At the PET-OMat-S (machine-learned potential) level, the Fe-Pt-Ni compound Fe2Pt3Ni3 (P4mm, #99) ((001)-plane biaxial strain: +2%) shows a volume per atom of 13 Å³ per atom.
According to PBE+D3(BJ), Sb2S2Te (I4/mmm, #139) (6 GPa) (remark: doubtful) has a DOS within ~0.2 eV of E_F of 0.104 states/eV per atom.
According to PBEsol, ilmenite-type NiMnO3 ((11-20)-plane biaxial strain: -2.4%) (remark: doubtful) has a directional harmonic mean hole mass ⟨1/m_h*⟩⁻¹ of 1.080 m0 and a strain energy per atom of 13.10 meV atom⁻¹.
According to LDA, the tin platinum selenide SnPtSe4 (P2/m, #10) has a calculated lowest direct band-gap energy E_dir of 0.593 eV.
At the PBE level, the iron iridium nickel germanide FeIr2Ni4Ge (P4/mmm, #123) ((100)-plane biaxial strain: -1.5%) shows a magnetization M of 0.7 μ_B/atom.
According to PBE, Au4N3Br3 (C2, #5) (remark: without LO-TO splitting) has an ω_max(Γ) of 561 1/cm.
According to PBE, Ni4AgCuSn2 (R-3m) (+1.6% biaxial strain in the (0001) plane) has an a-axis length of 4.370 Å, a unit cell dimension c of 20.98 Å, a density ρ of 9.240 g/cm³, a nearest-neighbor distance averaged over all atoms of 2.560 Å, a minimum distance from Sn to its nearest neighbors of 2.559 Å and a first-shell Sn bond distance (max.) of 3.071 Å.
According to PBE, ordered Hf0.5Zr0.5O2 (P21/m, #11) ([100]–[010] shear strain: +2.25%) has an effective mass of electrons of 0.91 m0.
At the PBE level, PdIrSi2 (Pmm2) shows a volume per atom of 14 Å³ per atom.
According to PBEsol, PdZrGe2Si2 (C2, #5) (fixed ZrNiGe2Si2 cell) has a DOS within ~0.2 eV of E_F of 0.484 states/eV per atom.
According to LDA, ordered HgS0.75Te0.25 (I-42m, #121) (I-42m ordering) has an E − E(P-4m2 ordering) of -3.783 meV atom⁻¹.
At the PBEsol level, the Fe-Co-Pt compound FeCoPt (I4mm, #107) (fixed FeCoNi cell) shows a DOS within ~0.2 eV of E_F of 1.466 states/eV per atom, an average Fermi velocity of 2.975 10⁵ m/s, a spin polarization ratio near the Fermi energy of 32.27 % and a largest on-site spin moment of 1.672 Bohr magnetons.
At the PBEsol level, CsCl-type NaBr (Pm-3m) shows a one-third of the trace of the high-frequency dielectric tensor of 3.241, a mean long-wavelength refractive index of 1.800 and a Δn (n_e − n_o) of 0.000. Measurements on NaBr (Fm-3m) find an electronic permittivity of 2.6 and a refractive index of 1.6412 (at 589.3 nm).
At the PET-OMat-S (machine-learned potential) level, Co3IrGeSi3 (R3, #146) (2.5 GPa) shows a softest optical mode frequency at q = 0 (negative if unstable) of 113.1 1/cm.
At the HSE06@PBE level, Zn2SrPAs (P3m1, #156) shows a calculated band-gap energy of 1.3 eV.
At the r2SCAN level, ordered Sn0.25Si0.25Ge0.5 (P3m1, #156) shows a density of states at the Fermi level of 0.032 states/eV per atom.